Calculations on orthorhombic ordered Mg0.25Zn0.75O (No. 25) (+1.6% strain along the [100] axis, no transverse cell relaxation) with PBE+U yield an elastic strain energy of 1.738 meV per atom and a uniaxial stress σ (positive in tension) of 3.424 GPa.

Calculations on trigonal HfSnS4 (No. 156) with PET-OMat-S+D3(BJ) (machine-learned potential) yield an elastic stiffness constant C44 of 6.20 GPa and a νH of 0.265.

Calculations on Cd4Se3Te (Cm) with PBEsol yield a computed band gap of 0.5 eV.

With BLYP, we obtain for alpha-WO3 (No. 129) an incompressibility of 138 GPa. In experiments on WO3 (P21/c), the bulk modulus is 27 GPa.

Calculations on trigonal HgMn3Te4 (No. 164) with LDA yield an electronic density of states near the Fermi level (within about 0.2 eV) of 0.695 states/eV per atom, a spin polarization around the Fermi energy of -7.29 % and a largest atomic spin magnetic moment of 3.476 Bohr magnetons.

Calculations on SnSSe (P2/m) with B3LYP yield a computed band gap of 1.8 eV. As measured, SnSSe (alloy, P-3m1) has a band gap of 1.59 eV (nanostructure, diffuse reflectance).

Calculations on MnCoNi6 (P4/mmm) (+1.5% biaxial strain in the (001) plane) with MACE-MPA-0 (machine-learned potential) yield an elastic strain energy of 4.087 meV per atom and a mean in-plane normal stress in the tension-positive convention of 3.720 GPa.

Calculations on a 2D form of WReS4 (uniaxial strain of -1% parallel to the shortest primitive vector) with MACE-MPA-0 (machine-learned potential) yield an elastic strain energy of 0.915 meV per atom and a uniaxial membrane stress (negative in compression) of -0.991 N/m.

Calculations on orthorhombic Mo2PtAg (No. 25) (-1.2% uniaxial deformation along [010]) with PET-OMat-S (machine-learned potential) yield an elastic strain energy of 2.128 meV per atom and a uniaxial stress σ (positive in tension) of -3.625 GPa.

With LDA, we obtain for cubic SrPbTiSnSe6 (No. 216) an electronic density of states near the Fermi level (within about 0.2 eV) of 0.543 states/eV per atom.

With LDA, we obtain for MnFe2Al (R-3m) a largest atomic spin magnetic moment of 1.963 Bohr magnetons.

With PBE, we obtain for trigonal MgZn2O3 (No. 156) a V/N of 12 Å3/atom.

Calculations on cubic La4Al3FeO12 (No. 229) (under biaxial strain of -1.2% in the (001) plane) with r²SCAN yield a computed band gap of 1.1 eV.

Calculations on eta-AuSn4 (No. 68) with PBE yield a V/N of 27 Å3/atom. Measurements on AuSn4 (Aea2) find a volume of 24.84 Å³/atom (diffraction).

Calculations on monoclinic In4Al2P3Sb3 (No. 8) with PET-OMat-S (machine-learned potential) (remark: without LO-TO splitting) yield a highest-frequency Γ mode without LO–TO splitting of 347 cm^-1.

Calculations on monoclinic ordered Ta0.4Nb0.6As (No. 12) with PBEsol yield a heat of formation of -0.3 eV per atom.

Calculations on VMoO5 (Amm2) with vdW-DF-C09 yield a net spin moment of 0.1 μB/atom.

With LDA, we obtain for a 2D form of TaSnSe4 a work function φ of 5.5 eV.

With PBEsol, we obtain for rhombohedral TaCu (No. 166) (under biaxial strain of +2.25% in the (0001) plane) (remark: doubtful) an elastic strain energy of 15.74 meV per atom.

With rev-vdW-DF2, we obtain for NbW3Te8 (Pmm2) a heat of formation of -0.1 eV per atom.

With GW (G0W0@PBE), we obtain for 3R-MoSSe (R3m) a computed band gap of 1.0 eV. When MoSSe (Janus 1H monolayer, P3m1) is measured, the optical gap is 1.75 eV (monolayer, 77 K, photoluminescence).

With PBEsol, we obtain for trigonal ordered InAs0.5Sb0.5 (No. 156) (remark: without LO-TO splitting) a highest-frequency Γ mode without LO–TO splitting of 203 cm^-1.

With MACE-MPA-0 (machine-learned potential), we obtain for orthorhombic Y3TaO7 (No. 67) a heat of formation of -3.3 eV per atom.

With PBEsol, we obtain for monoclinic ordered Sn1.5Ge1.5N4 (No. 6) (under biaxial strain of +3% in the (001) plane) a lattice parameter a of 8.516 angstrom, a b-axis length of 3.339 angstrom, a c-axis lattice parameter of 8.356 angstrom, a calculated density of 5.534 g/cc, a mean nearest-neighbour distance of 1.904 angstrom and a shortest bond length from Sn to its first coordination sphere of 1.998 angstrom.